## Al2Ga2SbAs3 (Pmm2), +1.5% biaxial strain in the (001) plane
DD-RSH-CAM results
calculated Eg^dir: 1.355 eV

## Ba3SSe2 (No. 164)
WC results
directional harmonic mean hole mass ⟨1/mh*⟩⁻¹: 0.467 m_e

## Sn4PbSi3 (No. 160)
MS2 results
formation enthalpy: 0.28 eV atom⁻¹

## γ-GaSe (No. 160), [1-100] axis strained uniaxially by +1%
HSE06+D3 results
calculated band-gap energy: 1.81 eV
experiment: unstrained GaSe (R3m): band gap 2.0 eV

## P2Te3 (C2/m)
HSE06+D3(BJ) results
remark: doubtful: the gap is so narrow that the bands may be inverted
conduction-band effective mass: 0.17 m_e

## TaSi2C3 (No. 156), fixed TiSi2C3 cell
GGA-PBEsol results
D(E) averaged from about 0.2 eV below to about 0.2 eV above EF: 0.388 states/eV per atom

## Cs2ZnSi (No. 63)
GGA-PBEsol results
Debye temperature from elastic constants: 104.0 K

## KNaBaSn (F-43m)
PET-MAD-S 1.6 (machine-learned potential) results
remark: without LO-TO splitting
highest Γ-point phonon frequency: 139 cm^-1

## InO (No. 139), under biaxial strain of -1% in the (001) plane
r²SCAN results
strain-induced change in total energy: 2.464 meV/atom
direction-averaged in-plane stress σip (positive for tension): -1.942 GPa

## YAu2Al (No. 225)
HSE results
remark: without LO-TO splitting
highest Γ-point phonon frequency: 195 cm^-1

## CaBiO2Cl (Cmcm), on the lattice of PbBiO2Cl
DFT-LDA results
calculated Eg^dir: 3.615 eV

## Sc2HfNbGe2 (No. 115)
LAK results
formation enthalpy: -0.64 eV atom⁻¹

## ordered Sn0.125Ge0.75Si0.125 (No. 156)
GFN1-xTB (tight binding) results
V/N: 24.9 A^3/atom

## Li2CdSiSe4 (I-42m)
rSCAN results
remark: doubtful: it includes the strain energy of another functional's geometry
formation enthalpy: -0.97 eV atom⁻¹

## Cu2Ag5 (No. 12), fixed Pt2Ag5 cell
HSEsol+SOC results
D(E) averaged from about 0.2 eV below to about 0.2 eV above EF: 0.225 states/eV per atom

## Ag3Bi (Pmmn), on the lattice of Ag3Sb
MACE-MPA-0 (machine-learned potential) results
remark: without LO-TO splitting
highest Γ-point phonon frequency: 129 cm^-1

## HgGa4P4Se (R3m), -0.75% biaxial strain in the (0001) plane
HSE results
strain perpendicular to the (0001) plane: 0.360 %

## Cd3Se2Te (No. 21)
HSE results
calculated band-gap energy: 1.36 eV

## CaAgCl3 (P-31m)
GGA-PBEsol results
formation enthalpy: -1.64 eV atom⁻¹

## Y2CoGe (No. 38)
GGA-PBEsol results
D(E) averaged from about 0.2 eV below to about 0.2 eV above EF: 0.968 states/eV per atom
Fermi-surface average of vF: 2.276 10⁵ m/s
shear modulus (VRH average): 30.32 GPa
modulus of elasticity (Hill average): 81.36 GPa
Poisson's ratio from the Hill-averaged bulk and shear moduli: 0.342
longitudinal sound speed in the polycrystalline material: 4.499 km s⁻¹

## GaS (R3m), +3% biaxial strain in the (0001) plane, other dimensions held
HSE06+D3(BJ) results
calculated Eg^dir: 2.088 eV
experiment: unstrained GaS (hexagonal, P63/mmc): smallest direct gap 3.05 eV

## Hf2TiSe6 (No. 148), under biaxial strain of +3% in the (0001) plane
HSE06+D3(BJ) results
calculated band-gap energy: 0.52 eV

## Nb2AlC (No. 160)
HSE results
V/N: 14.4 A^3/atom

## La2BiO2 (I4/mmm), +2.25% shear strain between [001] and [100]
DFT-LDA results
calculated band-gap energy: 0.00 eV